Computed values

Al3PAs2 in P3m1 | r²SCAN | lattice constant a: 3.968 Å | lattice constant c: 9.713 Å
MnFe2Ni9 in P4/mmm, substitutional Au on the Ni site (Au_Ni) (site 2 of 4), 11.1% Au doping | PBEsol | lattice constant a: 3.599 Å | lattice constant c: 10.48 Å | mean distance from the doped site to its 12 nearest neighbours: 2.595 Å | change in volume per atom: 5.828 %
Ta2NbGe6 in C222, substitutional Al on the Ge site (Al_Ge) (next to 5 Ge, 3 Nb and 2 Ta), 1 out of 24 | PBE | lattice constant a: 4.992 Å | lattice constant b: 8.659 Å | lattice constant c: 6.822 Å | mean distance from the doped site to its 10 nearest neighbours: 2.802 Å | change in volume per atom: -0.083 %
B2AlSb3 in Cm, Zn substituting for B, 1 in 10 | PBEsol | lattice constant a: 6.860 Å | lattice constant b: 11.88 Å | lattice constant c: 3.887 Å | mean distance from the doped site to its 4 nearest neighbours: 2.534 Å | change in volume per atom: 2.365 %
WSiO4 in I4_1md | PBEsol | lattice constant a: 6.117 Å | lattice constant c: 6.025 Å | density: 8.131 g/cm³ | mean distance to the nearest neighbour: 1.792 Å | shortest distance between two atoms: 1.752 Å
ordered Ge0.25Si0.75C in Cm | PBE | lattice constant a: 9.890 Å | lattice constant b: 2.863 Å | lattice constant c: 6.686 Å | density: 3.739 g/cm³ | mean distance to the nearest neighbour: 1.805 Å | β of the conventional cell: 106.0 °
gamma-CuI in F-43m | r²SCAN | lattice constant a: 6.023 Å | density: 5.790 g/cm³ | mean distance to the nearest neighbour: 2.608 Å | shortest distance between two atoms: 2.608 Å; vs lab value: a = 6.043 Å (sphalerite, 298 K), density 5.63 g/cm³ (marshite)
LaY3Al8 in P-4m2 | PBE | lattice constant a: 5.616 Å | lattice constant c: 7.954 Å
SiGe11 in P3m1, Sb substituting for Si, 1 in 4 | PBE | lattice constant a: 4.083 Å | lattice constant c: 20.01 Å | mean distance from the doped site to its 4 nearest neighbours: 2.686 Å | change in volume per atom: 1.696 %
ordered Ta0.125Nb0.875N in Pmm2, substitutional vanadium on the Nb site (site 5 of 7), 14.3% V doping | PBEsol | lattice constant a: 2.937 Å | lattice constant b: 5.465 Å | lattice constant c: 10.15 Å | mean distance from the doped site to its 6 nearest neighbours: 2.138 Å | change in volume per atom: -2.259 %
C40 TaSi2 in P6_422 | PBEsol | lattice constant a: 4.765 Å | lattice constant c: 6.555 Å | density: 9.166 g/cm³ | mean distance to the nearest neighbour: 2.566 Å | shortest distance between two atoms: 2.550 Å; vs lab value: a = 4.773, c = 6.552 Å (CrSi2 type), density 9.1 g/cm³ (ceramic, 298 K)
Zn2SiO4 in I-42d, Cu substituting for Zn, 1 in 8 | PBE | lattice constant a: 7.146 Å | lattice constant c: 6.476 Å | mean distance from the doped site to its 4 nearest neighbours: 1.981 Å | change in volume per atom: -0.062 %
PtSn4 in Ccce | PBEsol | lattice constant a: 6.416 Å | lattice constant b: 11.34 Å | lattice constant c: 6.410 Å | density: 9.541 g/cm³ | mean distance to the nearest neighbour: 2.784 Å | shortest distance between two atoms: 2.784 Å; vs lab value: a = 6.418, b = 11.366, c = 6.384 Å (orthorhombic PtSn4, Ccce setting, diffraction refinement, on the paper's own axes)
ordered CoGe0.25Si0.75 in R3, substitutional Ni on the Co site (Ni_Co) (next to 6 Co, 1 Ge and 6 Si), 12.5% Ni doping | PBEsol | lattice constant a: 6.255 Å | lattice constant c: 7.731 Å | mean distance from the doped site to its 13 nearest neighbours: 2.541 Å | change in volume per atom: 0.517 %
LiGeTaO5 in C2/c, substitutional In on the Ge site (In_Ge), 1 out of 4 | PBEsol | lattice constant a: 7.708 Å | lattice constant b: 8.191 Å | lattice constant c: 7.607 Å | mean distance from the doped site to its 4 nearest neighbours: 2.026 Å | change in volume per atom: 2.594 %
Mg2Zn4S3Te3 in P3m1 | PBEsol | lattice constant a: 4.127 Å | lattice constant c: 20.13 Å
InGaSeTe in P3m1 | PBE+D3(BJ) | lattice constant a: 4.056 Å | lattice constant c: 16.57 Å | density: 5.501 g/cm³ | mean distance to the nearest neighbour: 2.643 Å | mean spacing of the layers: 8.286 Å
ordered Ge0.25Si0.75 in P-6m2 | r²SCAN | lattice constant a: 3.867 Å | lattice constant c: 12.78 Å
ordered Si0.5Ge0.5 in R-3m, -1% biaxial strain in the (0001) plane ({111} of the parent cubic lattice) | PBEsol | lattice constant a: 3.893 Å | lattice constant c: 19.23 Å
GeSi2N4 in Pm | PBEsol | lattice constant a: 7.739 Å | lattice constant b: 2.967 Å | lattice constant c: 7.768 Å | β of the conventional cell: 119.7 °
MgCd2ZnS4 in Pm | r²SCAN | lattice constant a: 6.599 Å | lattice constant b: 4.025 Å | lattice constant c: 6.992 Å
ScGe2SbTe5 in P3m1, substitutional Al on the Ge site (Al_Ge) (site 1 of 2), 1 out of 8 | rVV10 | lattice constant a: 4.275 Å | lattice constant c: 17.27 Å | mean distance from the doped site to its 6 nearest neighbours: 2.985 Å | change in volume per atom: -0.466 %
ordered In0.25Ga0.75Se0.75S0.25 in P3m1, with +2% equibiaxial strain parallel to (0001) in the ordered crystal's frame | PBE+D3(BJ) | lattice constant a: 3.863 Å | lattice constant c: 15.76 Å
Cd3SeTe2 in P31m, As substituting for Te (site 1 of 2), 25% As | r²SCAN | lattice constant a: 7.681 Å | lattice constant c: 7.452 Å | mean distance from the doped site to its 4 nearest neighbours: 2.598 Å | change in volume per atom: -4.060 %
WMo2ReS8 in Imm2, substitutional N on the S site (N_S) (site 4 of 4), 6.25% N doping | PBE+D3(BJ) | lattice constant a: 3.128 Å | lattice constant b: 24.09 Å | lattice constant c: 5.405 Å | mean distance from the doped site to its 3 nearest neighbours: 2.036 Å | change in volume per atom: -1.342 %
PbSi5Ge6 in P3m1, substitutional Bi on the Si site (Bi_Si) (site 3 of 5), 6.67% Bi doping | r²SCAN | lattice constant a: 4.037 Å | lattice constant c: 19.89 Å | mean distance from the doped site to its 4 nearest neighbours: 2.748 Å | change in volume per atom: 2.737 %
CaPd2Ge2 in I4/mmm, substitutional Si on the Ge site (Si_Ge), (001) biaxial strain ε_∥ = -1.5% (ordered-cell indexing), 1 of 10 sublattice sites | PBE | lattice constant a: 4.289 Å | lattice constant c: 10.29 Å | mean distance from the doped site to its 5 nearest neighbours: 2.436 Å | change in volume per atom: -0.641 %
chalcopyrite MgSiAs2 | PBEsol | lattice constant a: 5.936 Å | lattice constant c: 10.62 Å | density: 3.591 g/cm³ | mean distance to the nearest neighbour: 2.425 Å | mean distance from Si to its 4 nearest neighbours: 2.361 Å; vs lab value: a = 5.908, c = 10.6 Å
NbP in I4_1md | PBEsol | lattice constant a: 3.321 Å | lattice constant c: 11.27 Å | density: 6.623 g/cm³ | mean distance to the nearest neighbour: 2.516 Å | mean distance from Nb to its 6 nearest neighbours: 2.521 Å; vs lab value: a = 3.325, c = 11.38 Å (NbP type, room-temperature phase), density 6.54 g/cm³ (tetragonal, theoretical density)
ordered MoS0.5Se1.5 in P3m1, substitutional As on the S site (As_S), 1 out of 4 | PBE+D3(BJ) | lattice constant a: 3.262 Å | lattice constant c: 12.40 Å | mean distance from the doped site to its 3 nearest neighbours: 2.529 Å | change in volume per atom: -0.263 %
Hf3CN2 in C2/m, substitutional B on the C site (B_C), 1 out of 5 | r²SCAN | lattice constant a: 5.599 Å | lattice constant b: 9.722 Å | lattice constant c: 3.239 Å | mean distance from the doped site to its 6 nearest neighbours: 2.285 Å | change in volume per atom: 0.743 %
SrHfC3N6 in R3, La substituting for Sr, 1 in 4 | PBEsol | lattice constant a: 6.441 Å | lattice constant c: 14.71 Å | mean distance from the doped site to its 6 nearest neighbours: 2.537 Å | change in volume per atom: 0.455 %